DFT results

When a nanosheet of CrOCl (in-plane ε$_{xx}$ = ε$_{yy}$ = +0.8%) is calculated with RPBE+U, the net magnetic moment μ is 1.00 μB/atom.
We ran GGA-PBE on β-Ge3N4 (space group P63/m) (started as P63) and found that its ε(0) is 10.2. As measured, Ge3N4 (phase not stated) has a static permittivity of 6.5 (film).
When Li$_3$Ag$_2$F$_5$ (space group Immm) (+1.6% biaxial (001) strain at constant perpendicular cell length) is calculated with GGA-PBEsol, the average distance from each atom to its closest neighbor is 2.064 Å, the shortest Ag nearest-neighbour distance is 2.332 Å and the longest Ag bond length in the first coordination shell is 2.609 Å.
We ran PBE+D3(BJ) on ordered Sb$_2$Se$_{0.5}$Te$_{2.5}$ (space group R$\bar{3}$m) (-2.25% (001) biaxial strain) and found that its strain component in the direction normal to (001) is 2.358 %.
When ordered MgSn$_{0.5}$Ge$_{0.5}$N$_2$ (space group Pc) (+1.5% (100) biaxial strain) is calculated with PET-MAD-S 1.6+D3(BJ) (machine-learned potential), the strain energy E$_s$ is 4.971 meV atom⁻¹ and the average in-plane stress (σ$_{xx}$ + σ$_{yy}$)/2 (tensile > 0) is 4.151 GPa.
We ran r2SCAN+rVV10 on MnBN$_2$ (space group P$\bar{6}$m2) and found that its DOS(E$_F$) is 0.164 states/eV per atom and its Fermi-surface average of v$_F$ is 0.820 10⁵ m/s.
When MoGe (space group P213) (+2% biaxial strain in the (001) plane, other dimensions held) is calculated with GGA-PBEsol, the calculated E$_g$ is 0.00 eV.
When Si-II (+3% [110] uniaxial strain) is calculated with MACE-MPA-0 (machine-learned potential), the strain energy E$_s$ is 5.584 meV atom⁻¹ and the uniaxial stress σ (positive in tension) is 3.802 GPa.
When cristobalite-type BPO4 (space group I-4) (-1.5% uniaxial strain along [110], other dimensions held) is calculated with GGA-PBE, the minimum optical phonon frequency ω$_{min}$ at the Γ point (imaginary modes negative) is 219.7 cm^-1, the mean clamped-ion dielectric constant is 2.609 and the long-wavelength refractive index n$_∞$ averaged over polarisation directions is 1.615. In experiments on unstrained BPO4 (high-cristobalite type, I-4), the refractive index is 1.597 (at 589 nm, mean index). In experiments on unstrained BPO4 (tetragonal I-4), the electronic permittivity is 2.7 (single crystal, in the basal plane, 300 K, FTIR reflectivity).
When ordered Sc$_{0.5}$In$_{0.5}$N (space group R$\bar{3}$m) is calculated with rev-vdW-DF2, the cell volume per atom is 12.2 Å^3/atom.
When Si$_2$GeC (space group Cm) is calculated with PBE+D3, the DOS within ~0.2 eV of E$_F$ is 0.121 states/eV per atom.
We ran LDA on ZrSnSe4 (space group P2/m) and found that its minimum optical phonon frequency ω$_{min}$ at the Γ point (imaginary modes negative) is 37.16 cm^-1.
When wurtzite AlP (space group P63mc) is calculated with GFN1-xTB (tight binding), the cell volume per atom is 21.5 Å^3/atom.
We ran r²SCAN on CaLaAg$_4$Ge$_4$ (space group C2/m) and found that its DOS within ~0.2 eV of E$_F$ is 0.290 states/eV per atom.
We ran r²SCAN on a nanosheet of ordered PdTe$_{0.5}$Se$_{0.5}$S (in-plane ε$_{xx}$ = ε$_{yy}$ = +2%) (remark: doubtful) and found that its ionization potential is 5.49 eV.
When InGaS2 (space group P-6m2) (+4.5% biaxial strain in the (0001) plane) is calculated with optB88-vdW (remark: without LO-TO splitting), the ω$_{max}$(Γ) is 277 cm^-1.